Calculated properties

| compound | space group | system | method | remark | result | experiment |
|---|---|---|---|---|---|---|
| Ba2IrZnO6 | Fm-3m | - | DFT (LDA) | - | DOS within ~0.2 eV of E_F 0.600 states/eV per atom; spin polarisation of the electronic states near the Fermi level 15.59 %; maximum spin magnetic moment on a single atom 0.946 μB | - |
| Na2PtC6N6 | P-31m | (0001) in-plane biaxial strain of +0.5% | DFT-HSE06 | - | computed min. direct gap 7.285 eV; energy difference ΔE with respect to the unstrained lattice -0.006 meV per atom; mean in-plane stress (negative in compression) 0.107 GPa | - |
| XeF2 | Fm-3m | - | HSE03 | - | computed E_g 0.00 eV | - |
| ZrHf3Se8 | R-3m | - | r2SCAN+rVV10 | - | average volume per atom 26.0 Å³/atom | - |
| CO2 | P42/mnm | - | rev-vdW-DF2 | - | average volume per atom 14.0 Å³/atom | CO2 (Pa-3): volume = 14.82 Å³/atom (150 K, diffraction) |
| MgGeIn2Sb2O8 | Cm | - | DFT-PBEsol | - | directional harmonic mean hole mass ⟨1/m_h*⟩⁻¹ 2.317 m_0 | - |
| NbSn2S3Se3 | R3 | - | r2SCAN+rVV10 | - | DOS within ~0.2 eV of E_F 0.225 states/eV per atom | - |
| BaCu2Ge | P63/mmc | - | DFT-r2SCAN | - | formation energy -0.28 eV per atom | - |
| NpBr4 | I41/amd | - | DFT-HSE06 | doubtful | computed E_g 1.54 eV | - |
| Pt7Ge | Fm-3m | +2% [110] uniaxial strain | DFT-r2SCAN | - | average volume per atom 15.3 Å³/atom | - |
| Mg4Ga2N | I41/amd | - | PET-MAD-S 1.6 (machine-learned potential) | - | C44 61.81 GPa; ν_H 0.195; longitudinal wave velocity of the polycrystalline aggregate 6.142 km/s; isotropic aggregate V_S 3.780 km/s; Θ_D (elastic) 492.2 K | - |
| β-MoB | Cmcm | +1.6% uniaxial strain along [010], other dimensions held | DFT-r2SCAN | - | average nearest-neighbor distance 2.085 Å; shortest B nearest-neighbour distance 1.849 Å; longest B bond length in the first coordination shell 1.849 Å | - |
| MnAl | Pm-3m | - | rSCAN | - | computed E_g 0.00 eV | - |
| CsPrCdSe3 | Cmcm | (001) in-plane biaxial strain of -3% | MACE-MPA-0 (machine-learned potential) | - | average volume per atom 32.8 Å³/atom | unstrained CsPrCdSe3 (Cmcm): volume = 32.43 Å³/atom (153 K, diffraction) |
| TiSHI | R3m | - | r2SCAN+D3(BJ) | - | formation energy -0.97 eV per atom | - |
| Hf6GeAs2 | P3 | - | PET-MAD-S 1.6 (machine-learned potential) | - | average volume per atom 19.2 Å³/atom | - |